2H delafossite CuAlO₂, under uniaxial strain of +0.8% in the [11-20] direction by QSGW -> calculated direct gap Eg,dir 4.918 eV
Cs₂SrS₂O₈ in R-3m, no. 166 by DFT-HSE06 -> calculated direct gap Eg,dir 7.463 eV
zinc blende CdSe, under uniaxial strain of +2.25% in the [111] direction by DD-RSH-CAM -> calculated direct gap Eg,dir 1.476 eV [measured: unstrained CdSe (sphalerite, F-43m): band gap = 1.7 eV (300 K, direct)]
ordered CdS₀.₇₅Se₀.₂₅ in Pm, no. 6, +3% shear deformation between [100] and [001] by DFT-HSE06 -> calculated direct gap Eg,dir 1.911 eV, hole conductivity effective mass (directional harmonic mean) 0.433 m0, E(ε) − E(0) 1.156 meV atom⁻¹, τ_shear 0.465 GPa
Cd5ZnSSe5 in P3m1, -1% biaxial strain in the (0001) plane by GW (G0W0 from r²SCAN) -> calculated direct gap Eg,dir 1.561 eV
ordered Mg₀.₇₅Zn₀.₂₅Ge₀.₅Si₀.₅O₃ in P1, no. 1 by HSE06@PBE -> calculated direct gap Eg,dir 5.265 eV
K₃SeO₄F in I4/mcm, no. 140 by CAM-B3LYP -> calculated direct gap Eg,dir 9.382 eV
CuAg₃Zn₂Si₂S₈ in P1, no. 1, under uniaxial strain of -1% in the [010] direction by DFT-HSE06 -> calculated direct gap Eg,dir 2.574 eV
Bi2WO6 in C2/m, -2% biaxial strain in the (100) plane by DFT-r2SCAN -> calculated direct gap Eg,dir 2.461 eV
LiHg₂GaTe₄ in I-42m, no. 121 by PBEsol+D3(BJ) -> calculated direct gap Eg,dir 0.489 eV
Cs₃TeO₄F in I4/mcm, no. 140 by DFT-r2SCAN -> calculated direct gap Eg,dir 3.651 eV
ordered Ga₀.₅Al₀.₅P₀.₇₅Sb₀.₂₅ in R3m, no. 160 by GW (G0W0 from HSE06) -> calculated direct gap Eg,dir 1.274 eV
C₃H₉ClSi in P2₁/m, no. 11, at p = 4 GPa by r²SCAN+D3(BJ) -> calculated direct gap Eg,dir 6.715 eV
Ti₂N₂S in Cmc2₁, no. 36, under uniaxial strain of +1% in the [001] direction by evGW0@PBEsol -> calculated direct gap Eg,dir 3.178 eV
α-Ga₂O₃ in R-3c, no. 167, (10-10) plane strained biaxially by +1.2% by DFT-PBEsol -> calculated direct gap Eg,dir 2.722 eV [measured: unstrained Ga2O3 (α (corundum), R-3c): smallest direct gap = 5.3 eV]
HfSiO₄ in F-43m, no. 216, under uniaxial strain of +2.4% in the [110] direction by evGW0@r²SCAN -> calculated direct gap Eg,dir 7.388 eV
antiperovskite Sr3SnO in Pm-3m by HSE12s (remark: doubtful: the gap is so narrow that the bands may be crossed or inverted) -> calculated direct gap Eg,dir 0.131 eV
Ca5MgTe5S in Cm, +1.5% biaxial strain in the (100) plane by DFT-HSE06 -> calculated direct gap Eg,dir 2.784 eV, hole conductivity effective mass (directional harmonic mean) 0.392 m0, E(ε) − E(0) 3.038 meV atom⁻¹, direction-averaged in-plane stress σip (positive for tension) 1.099 GPa
InAl2As3 in Imm2 by DFT-r2SCAN -> calculated direct gap Eg,dir 1.627 eV
naphthalene (C₁₀H₈) by rVV10 -> calculated direct gap Eg,dir 3.023 eV [measured: band gap = 5.0 eV (lower end of the quoted range of measured gaps)]
C₈H₈Fe₂N₈O₄S₂ in P-1, no. 2 by DFT (LDA) (remark: doubtful: a label or description may not fit the structure that was computed) -> calculated direct gap Eg,dir 0.861 eV
Al2GaTe3 in C2/m by rev-vdW-DF2 -> calculated direct gap Eg,dir 1.148 eV
Pb2SnZnS4 in Pm, at 4 GPa by MS0 -> calculated direct gap Eg,dir 1.541 eV
ordered Hg₀.₅Mg₀.₅Se₀.₅Te₀.₅ in P3m1, no. 156 by DFT-HSE06 -> calculated direct gap Eg,dir 0.555 eV